Simulation summary

r2SCAN+rVV10 predicts that AgAuS2 (C2/m) has a volume of 20 Å³ per atom.
r2SCAN+rVV10 predicts that V2MgO2F8 (No. 12) has a volume of 14 Å³ per atom.
r²SCAN gives BaSi7N10 (No. 7) a volume of 12 Å³ per atom.
r2SCAN+rVV10 gives SbAsO4 (No. 11) a volume of 15 Å³ per atom. As measured, it has a volume of 14.65 Å³/atom (diffraction).
r2SCAN+rVV10 predicts that Hg2WO4 (mercury(I) tungstate) (No. 15) has a volume of 16 Å³ per atom.
r²SCAN predicts that ErBi2O4Br (P4/mmm) has a volume of 17 Å³ per atom. Experimentally, it has a volume of 17.02 Å³/atom (diffraction).
r2SCAN+rVV10 predicts that Tl2Se3 (dithallium triselenide) (No. 15) has a volume of 28 Å³ per atom.
r²SCAN gives MoIn2O6 (No. 136) a volume of 12 Å³ per atom.
r²SCAN predicts that L12 Pd3Sn (Pm-3m) has a volume of 16 Å³ per atom. When it is measured, the volume is 15.71 Å³/atom (diffraction).
r²SCAN predicts that Cu2Th (No. 191) has a volume of 19 Å³ per atom. Measurements on Cu2Th (P6/mmm) find a volume of 19.02 Å³/atom (diffraction).
r²SCAN predicts that Cr2Sr6Li2ON8 (No. 2) has a volume of 15 Å³ per atom. In experiments on it, the volume is 15.15 Å³/atom (diffraction).
r²SCAN gives AgInS2O8 (No. 12) a volume of 14 Å³ per atom.
r²SCAN gives Cr5AlSe8 (No. 216) a volume of 21 Å³ per atom.
r2SCAN+rVV10 predicts that AuInTe2 (I-42m) has a volume of 33 Å³ per atom.
r²SCAN predicts that Ru2ScSr6O12 (No. 12) has a volume of 14 Å³ per atom.
r²SCAN gives AlZn2O2N (No. 36) a volume of 11 Å³ per atom.
r²SCAN predicts that UMgSr2O6 (No. 14) has a volume of 14 Å³ per atom.
r²SCAN gives NdOBr (neodymium oxide bromide) (No. 129) a volume of 22 Å³ per atom. Experimentally, NdOBr (P4/nmm) has a volume of 20.49 Å³/atom (diffraction).
r²SCAN gives Mo3FeS4 (No. 2) a volume of 17 Å³ per atom. Measurements on it find a volume of 16.79 Å³/atom (diffraction).
r²SCAN gives TiCu2Rb2S4 (No. 132) a volume of 23 Å³ per atom. In the lab, TiCu2Rb2S4 (P42/mcm) shows a volume of 22.95 Å³/atom (153 K, diffraction).
r2SCAN+rVV10 predicts that Ge4SeS3 (No. 6) has a volume of 23 Å³ per atom.
r²SCAN predicts that Ca3CoC3N3 (No. 176) has a volume of 15 Å³ per atom.
r²SCAN gives ZnMg31O32 (No. 221) a volume of 9 Å³ per atom.
r²SCAN predicts that La3ONSe2 (C2/m) has a volume of 24 Å³ per atom.